First-principles data

Zn3Eu in Fm-3m was studied in PW91, where its mean Fermi speed equals 2.840 10⁵ m/s and its largest local magnetic moment (spin contribution) equals 6.603 Bohr magnetons.
InAgTe2 in R3m was studied in PBE (remark: doubtful), where its mean Fermi speed equals 3.271 10⁵ m/s.
Within LDA, FeCoNi in Imm2 is found to have a mean Fermi speed of 2.059 10⁵ m/s and a largest local magnetic moment (spin contribution) of 2.069 Bohr magnetons.
TiTe2 in R3m was studied in LDA, where its mean Fermi speed equals 2.473 10⁵ m/s.
Within vdW-DF-C09, L12 Ni3Fe in Pm-3m (remark: doubtful) is found to have a mean Fermi speed of 3.242 10⁵ m/s.
ordered Ta0.5Nb0.5P in P-6m2 was studied in PBE, where its mean Fermi speed equals 3.703 10⁵ m/s, its G_Hill equals 120.4 GPa, its Young's modulus E in the Hill approximation equals 299.2 GPa, its second-order elastic constant C11 equals 278.1 GPa, its second-order elastic constant C12 equals 113.1 GPa and its second-order elastic constant C13 equals 150.2 GPa.
CoRh in P-6m2 was studied in PBE, where its mean Fermi speed equals 3.743 10⁵ m/s, its spin polarisation near the Fermi level equals -29.94 % and its largest local magnetic moment (spin contribution) equals 2.042 Bohr magnetons.
Within r²SCAN, Co2FeSi in Fm-3m is found to have a mean Fermi speed of 8.438 10⁵ m/s and a largest local magnetic moment (spin contribution) of 3.067 Bohr magnetons. Experimentally, it has an ordered moment of 2.6 μB (L2_1 full Heusler, for Fe, 300 K, XMCD at L2).
L10 NiCu in P4/mmm was studied in LDA, where its mean Fermi speed equals 2.849 10⁵ m/s.
Within r²SCAN, AlCuCo in I4mm is found to have a mean Fermi speed of 4.367 10⁵ m/s.
Within PBE, Ga2PtFe in P4/mmm is found to have a mean Fermi speed of 4.950 10⁵ m/s.
Within PBE, PdCd3 in Pm-3m is found to have a mean Fermi speed of 11.68 10⁵ m/s.
Within LDA (VWN), ZrCl in R-3m is found to have a mean Fermi speed of 2.379 10⁵ m/s.
AgMg in R-3m was studied in LDA (remark: doubtful), where its mean Fermi speed equals 10.71 10⁵ m/s.
PbTaPCl in P3m1 was studied in LDA (remark: doubtful), where its mean Fermi speed equals 5.014 10⁵ m/s.
Within LDA, NiH in Fm-3m is found to have a mean Fermi speed of 4.424 10⁵ m/s.
EuCa in P-6m2 was studied in PBE, where its mean Fermi speed equals 2.453 10⁵ m/s, its G_Hill equals 8.20 GPa, its Young's modulus E in the Hill approximation equals 20.82 GPa, its second-order elastic constant C11 equals 27.03 GPa, its second-order elastic constant C12 equals 14.73 GPa and its second-order elastic constant C13 equals 4.22 GPa.
Within PBE, β-ZrSi in Cmcm (remark: doubtful) is found to have a mean Fermi speed of 4.902 10⁵ m/s.
Cu3Au-type Ni3Pt was studied in PBE (remark: doubtful), where its mean Fermi speed equals 2.364 10⁵ m/s.
InAlCO in P3m1 was studied in PBEsol (remark: doubtful), where its mean Fermi speed equals 3.983 10⁵ m/s.
Within PBEsol, CsCl-type AlIr is found to have a mean Fermi speed of 4.586 10⁵ m/s.
Within PBE+D3(BJ), CsK3 in P4/mmm (remark: doubtful) is found to have a mean Fermi speed of 4.251 10⁵ m/s.
L12 Sn3La was studied in PBEsol (remark: doubtful), where its mean Fermi speed equals 5.910 10⁵ m/s.
AlAg in R-3m was studied in LDA (remark: doubtful), where its mean Fermi speed equals 8.486 10⁵ m/s.
ordered BaGe0.5Si0.5 in Amm2 was studied in PBEsol (remark: doubtful), where its mean Fermi speed equals 3.008 10⁵ m/s.
BiInAsSb in R3m was studied in PBEsol (remark: doubtful), where its mean Fermi speed equals 9.569 10⁵ m/s.
Within LDA, Al3Cu in R-3m (remark: doubtful) is found to have a mean Fermi speed of 10.28 10⁵ m/s.
Within PBEsol, FeCo2 in P-3m1 is found to have a mean Fermi speed of 3.088 10⁵ m/s and a largest local magnetic moment (spin contribution) of 2.361 Bohr magnetons.
Within PBE, PtCu3 in Pm-3m (remark: doubtful) is found to have a mean Fermi speed of 5.198 10⁵ m/s.
Nb2C in P-3m1 was studied in PBEsol (remark: doubtful), where its mean Fermi speed equals 2.804 10⁵ m/s.
CrB-type SrSi was studied in PBE (remark: doubtful), where its mean Fermi speed equals 3.613 10⁵ m/s.
L12 Pd3Au in Pm-3m was studied in PBEsol (remark: doubtful), where its mean Fermi speed equals 2.547 10⁵ m/s.